Calculated properties

We ran HSE06+SOC on hole carriers in PbC10N2H8Br2 (No. 12) and found that its Seebeck coefficient S at T = 600 K and doping concentration 1e+18 cm⁻³ is 737 μV/K, its Seebeck coefficient S at T = 600 K and doping concentration 1e+19 cm⁻³ is 538 μV/K, its Seebeck coefficient S at T = 600 K and doping concentration 1e+20 cm⁻³ is 340 μV/K and its Seebeck coefficient S at T = 600 K and doping concentration 1e+21 cm⁻³ is 137 μV/K.

We ran r2SCAN+SOC on hole carriers in kesterite Ag2ZnSnTe4 (remark: The undoped crystal's own electrons and holes change the coefficient by 10 μV/K or more up to 10¹⁹ per cm³ at 600 K and up to 10¹⁹ at 900 K, and the second set's often at heavier doping and lower temperature too. Those values, of which some even have their sign reversed, hang on the gap, and on giving electrons and holes the same relaxation time. r2SCAN usually makes a gap too narrow. HSE06 gives these bands a gap of 0.69 eV) and found that its Seebeck coefficient S at T = 900 K and doping concentration 1e+18 cm⁻³ is -42 μV/K, its Seebeck coefficient S at T = 900 K and doping concentration 1e+19 cm⁻³ is 189 μV/K, its Seebeck coefficient S at T = 900 K and doping concentration 1e+20 cm⁻³ is 220 μV/K and its Seebeck coefficient S at T = 900 K and doping concentration 1e+21 cm⁻³ is 91 μV/K.

We ran DFT (r2SCAN) on AgCuScF6 (No. 15) and found that its average on-site force constant of Ag is 55 N/m, its average on-site force constant of Cu is 226 N/m, its average on-site force constant of Sc is 303 N/m and its average on-site force constant of F is 105 N/m.

When electron carriers in C4H6ClCuN10 (No. 13) is calculated with r2SCAN+SOC (remark: The undoped crystal's own electrons and holes change the coefficient by 10 μV/K or more up to 10¹⁸ per cm³ at 300 K, up to 10²⁰ at 600 K and up to 10²¹ at 900 K, and the second set's often at heavier doping and lower temperature too. Those values, of which some even have their sign reversed, hang on the gap, and on giving electrons and holes the same relaxation time. r2SCAN usually makes a gap too narrow. HSE06 gives these bands a gap of 1.34 eV; The electrons are so heavy that they may hop rather than move in bands, which the calculation assumes), the (S²σ/τ)_max at T = 300 K is 3.4 ×10¹⁰ W/(m K² s), the (S²σ/τ)_max at T = 600 K is 3.0 ×10¹⁰ W/(m K² s) and the (S²σ/τ)_max at T = 900 K is 1.4 ×10¹⁰ W/(m K² s).

We ran hybrid DFT (HSE06) on 4H-ZnS and found that its electronic contribution to the dielectric constant is 5.12, its index of refraction (n) is 2.26, its birefringence δ is 0.010, its sub-bandgap reflectance is 0.150 and its electronic dipole polarizability is 5.41 Å³ per formula unit. When ZnS (F-43m) is measured, the refractive index is 2.364 (at 600 nm, minimum deviation in a prism). When ZnS (phase not stated) is measured, the electronic permittivity is 5.2 (optical dielectric constant). When ZnS (wurtzite, P63mc) is measured, the size of the birefringence is 0.02.

We ran DFT (r2SCAN) on AgSiF6 (No. 2) (at 600 K) and found that its grain-interior phonon thermal conductivity parallel to a at 100 nm grain size is 1.8 W m-1 K-1, its lattice thermal conductivity along the b axis within a single 100 nm grain is 1.3 W m-1 K-1 and its lattice contribution to the thermal conductivity along c within one grain of size 100 nm is 2.0 W m-1 K-1.

We ran HSE06+SOC on electron carriers in Sr2Bi2O5 (No. 62) and found that its Seebeck coefficient S at T = 900 K and doping concentration 1e+18 cm⁻³ is -717 μV/K, its Seebeck coefficient S at T = 900 K and doping concentration 1e+19 cm⁻³ is -518 μV/K, its Seebeck coefficient S at T = 900 K and doping concentration 1e+20 cm⁻³ is -321 μV/K and its Seebeck coefficient S at T = 900 K and doping concentration 1e+21 cm⁻³ is -131 μV/K.

When CdI2-type TiTe2 is calculated with r2SCAN+rVV10, the rms displacement of Ti along c at 298 K is 0.098 Å, the r.m.s. amplitude of thermal vibration of Ti transverse to the c-axis at T = 298 K is 0.096 Å, the rms displacement of Te along c at 298 K is 0.090 Å and the r.m.s. amplitude of thermal vibration of Te transverse to the c-axis at T = 298 K is 0.085 Å.